DFT results

We ran r2SCAN meta-GGA on BaNiN (space group Pnma) and found that its volume is 20 Å³ per atom. We ran r2SCAN meta-GGA on La<sub>3</sub>Co<sub>4</sub>Ge<sub>2</sub>Si<sub>2</sub> (space group Immm) and found that its volume is 19 Å³ per atom. When Ba3Pd8 (space group R3m) is calculated with BEEF-vdW, the volume is 23 Å³ per atom. We ran r2SCAN+rVV10 on Tl<sub>3</sub>SbS<sub>4</sub> (space group I-43m) and found that its volume is 28 Å³ per atom. Experimentally, Tl3SbS4 (P1) has a volume of 27.74 Å³/atom (diffraction). We ran r2SCAN meta-GGA on YAlF6 (space group R-3m) and found that its volume is 22 Å³ per atom. We ran HSE06+D3 on PbSiF<sub>8</sub> (space group C2/m) and found that its volume is 13 Å³ per atom. We ran r2SCAN+rVV10 on HfSnBr6 (space group R-3) and found that its volume is 31 Å³ per atom. When Li<sub>2</sub>PbZnO<sub>4</sub> (space group I-4) is calculated with r2SCAN meta-GGA, the volume is 12 Å³ per atom. When ScMo<sub>6</sub>S<sub>8</sub> (space group P-1) is calculated with r2SCAN meta-GGA, the volume is 19 Å³ per atom. We ran r2SCAN meta-GGA on Fe2AsS3 (space group P21) and found that its volume is 14 Å³ per atom. When TiV<sub>2</sub>Ru<sub>5</sub>Ge<sub>2</sub> (space group I4/mmm) is calculated with r2SCAN meta-GGA, the volume is 14 Å³ per atom. When ThSiTe (space group Pmma) (no spin) is calculated with r2SCAN meta-GGA, the volume is 27 Å³ per atom. We ran r2SCAN meta-GGA on Y<sub>5</sub>I (space group P-3m1) and found that its volume is 33 Å³ per atom. When magnesium antimonate (space group P4<sub>2</sub>/mnm) is calculated with r2SCAN meta-GGA, the volume is 11 Å³ per atom. In the lab, MgSb2O6 (P42/mnm) shows a volume of 10.97 Å³/atom (diffraction). When Y<sub>4</sub>Ti<sub>3</sub>RuSi<sub>4</sub> (space group P-42m) is calculated with r2SCAN meta-GGA, the volume is 20 Å³ per atom. When tetragonal diiron boride (space group I4/mcm) is calculated with r2SCAN meta-GGA, the volume is 9 Å³ per atom. Measurements on Fe2B (I4/mcm) find a volume of 9.24 Å³/atom (diffraction).